Task: estimate the DFT (PBE) result for SnSi₂O₆ [No. 21] (remark: doubtful).
Answer: hole effective mass (harmonic mean over directions) 1.976 m0

Q: What does PET-OMat-S+D3(BJ) (machine-learned potential) give for AlIn₃AsSb₃ [No. 160]?
A: The G_Hill is 21.80 GPa, the Young's modulus (Voigt–Reuss–Hill average) is 56.74 GPa, the stiffness matrix element C11 is 82.32 GPa, the stiffness matrix element C12 is 32.44 GPa, the stiffness matrix element C13 is 27.64 GPa and the stiffness matrix element C33 is 87.91 GPa.

Task: estimate the rev-vdW-DF2 result for a sheet of SnGeSeTe (+1% uniaxial strain along a shortest lattice vector).
Answer: strain energy Es 0.349 meV/atom and σ2D (uniaxial, tensile positive) 0.486 N/m

Q: What does MACE-MPA-0 (machine-learned potential) give for SiGe7 [Pmm2]?
A: The average volume per atom is 23.0 Å³/atom.

Task: estimate the DFT (PBE) result for α-dicobalt silicide (FM).
Answer: density of states within about 0.4 eV of the Fermi energy 0.978 states/eV per atom, spin polarisation in the vicinity of the Fermi level -8.29 % and maximum local spin moment 0.412 Bohr magnetons

Task: estimate the DFT (PBEsol) result for Ca6SnO8 [Fm-3m].
Answer: static k value 12.1

Q: What does PET-OMat-S (machine-learned potential) give for TiTaRu2Si4 [P2/m]?
A: The average volume per atom is 14.6 Å³/atom.

Q: What does DFT (PBEsol) give for wurtzite lithium fluoride (+2% (0001) biaxial strain, out-of-plane dimension fixed)?
A: The min. optical phonon freq. at Γ (imag. as negative) is 153.5 cm-1, the ⟨ε∞⟩ is 1.890, the static refractive index n(0) averaged over directions is 1.375 and the birefringence n∥ − n⊥ relative to the optic axis is 0.005.
In experiments on unstrained LiF (Fm-3m), the electronic permittivity is 1.92 and the refractive index is 1.3832 (at 1500 nm, 296.75 K).

Task: estimate the revPBE result for B1 titanium carbide.
Answer: K0 241 GPa
Experimentally, it has a bulk modulus of 242.2 GPa (rock-salt).

Q: What does DFT (PBEsol) give for La₃ScAl₂O₉ [No. 123]?
A: The calculated band-gap energy is 2.89 eV.

Task: estimate the DFT (PBE) result for ordered Zn₁.₅Mg₁.₅N₂ [No. 10].
Answer: hole effective mass (harmonic mean over directions) 0.356 m0, G_Hill 40.39 GPa, Young's modulus (Voigt–Reuss–Hill average) 106.8 GPa, Poisson's ratio (Voigt–Reuss–Hill average) 0.323 and polycrystalline longitudinal sound velocity 5.958 km s⁻¹

Task: estimate the DFT (PBEsol) result for MgZn₂O₃ [No. 186].
Answer: total energy with respect to the P3m1 structure 0.28 meV/atom

Task: estimate the DFT (PBEsol) result for rock-salt LiCl [Fm-3m] (+0.8% uniaxial strain along [001]).
Answer: static k value 11.6
In the lab, unstrained LiCl (Fm-3m) shows a static permittivity of 11.86 (293 K).

Q: What does DFT (PBEsol) give for a sheet of MnBi2Te4?
A: The lattice parameter along the a axis is 4.257 angstrom, the average nearest-neighbour interatomic distance is 2.956 angstrom and the separation of the outermost nuclei along the surface normal is 10.78 angstrom.

Task: estimate the HSEsol result for Pb₂SnTiO₆ [No. 99] (-4.5% (001) biaxial strain, out-of-plane dimension fixed).
Answer: calculated min. direct gap 3.389 eV

Q: What does PET-MAD-S 1.6 (machine-learned potential) give for calcium magnesium silicide [No. 62] (under biaxial strain of -0.75% in the (001) plane)?
A: The average volume per atom is 22.6 Å³/atom.
Experimentally, unstrained CaMgSi (Pnma) has a volume of 22.93 Å³/atom (296 K, diffraction).

Q: What does PET-OMat-S (machine-learned potential) give for HfSn₃S₈ [No. 166]?
A: The average volume per atom is 24.2 Å³/atom.

Task: estimate the DFT (PBEsol) result for Hf3TiN4 [R-3m] (+3% biaxial strain in the (0001) plane).
Answer: calculated band-gap energy 0.00 eV

Q: What does rev-vdW-DF2 give for Y₆ZnGaC₂ [No. 225]?
A: The density of states within about 0.2 eV of the Fermi energy is 1.168 states/eV per atom.

Task: estimate the AM05 result for lanthanum lutetium oxide [No. 164] (remark: doubtful).
Answer: electron effective mass m* 1.14 m0

Q: What does revPBE give for aluminum antimonide [No. 63] (under uniaxial strain of +3% in the [010] direction)?
A: The calculated band-gap energy is 0.00 eV.
As measured, unstrained AlSb (phase not stated) has a band gap of 1.6 eV (indirect, conduction minimum at X).

Task: estimate the PET-OMat-S (machine-learned potential) result for Pb₅Ge₂Si₅ [No. 156].
Answer: enthalpy of formation 0.22 eV/atom

Q: What does GW (G0W0 from PBE) give for w-BN [P63mc] (-1% uniaxial strain along [1-100])?
A: The calculated min. direct gap is 10.43 eV.
In experiments on BN (hexagonal (h-BN), P63/mmc), the smallest direct gap is 6.4 eV (film, 300 K, photocurrent spectroscopy).

Q: What does DFT (PBE) give for GaB₅P₆ [No. 8] (under biaxial strain of -0.75% in the (001) plane)?
A: The lattice parameter along the a axis is 17.21 angstrom, the lattice parameter b is 3.265 angstrom, the unit-cell parameter c is 5.502 angstrom, the density is 3.327 g/cm³, the average nearest-neighbour interatomic distance is 1.988 angstrom and the shortest P–neighbor distance in the first coordination shell is 1.919 angstrom.

Q: What does GFN1-xTB (tight binding) give for ordered InP₀.₈As₀.₂ [No. 160] ([0001], [11̄00] shear strain component = +2.25%)?
A: The strain energy Es is 0.816 meV/atom and the τ_shear is 0.438 GPa.

Task: estimate the DFT (r2SCAN) result for Hf₂CSi [No. 59] (at 6 GPa).
Answer: density of states within about 0.2 eV of the Fermi energy 0.206 states/eV per atom

Task: estimate the DFT (PBEsol) result for InCuO [No. 13] (under uniaxial strain of +1.5% in the [100] direction).
Answer: maximum first-shell Cu–neighbour separation r_max 1.807 angstrom

Q: What does DFT (r2SCAN) give for ilmenite-type MnGeO3 [R-3] (-3.6% uniaxial strain along [0001], other dimensions held)?
A: The magnetization M is 0.00 μ_B/atom.

Q: What does hybrid DFT (HSE06) give for Mg₄As₂O₉ [No. 165]?
A: The calculated band-gap energy is 4.90 eV.

Q: What does PBE+U give for MnZnO₂ [No. 156] (under uniaxial strain of +1.6% in the [11̄00] direction) (remark: not the ground state)?
A: The magnetization M is 1.25 μ_B/atom.

Task: estimate the PW91 result for pyrochlore lanthanum zirconate (under uniaxial strain of +0.5% in the [111] direction).
Answer: calculated min. direct gap 3.930 eV

Task: estimate the SevenNet-l3i5 (machine-learned potential) result for Y₂Sc₅GaN₈ [No. 123] (under biaxial strain of +1% in the (001) plane) (remark: without LO-TO splitting).
Answer: top zone-centre optical mode 647 cm-1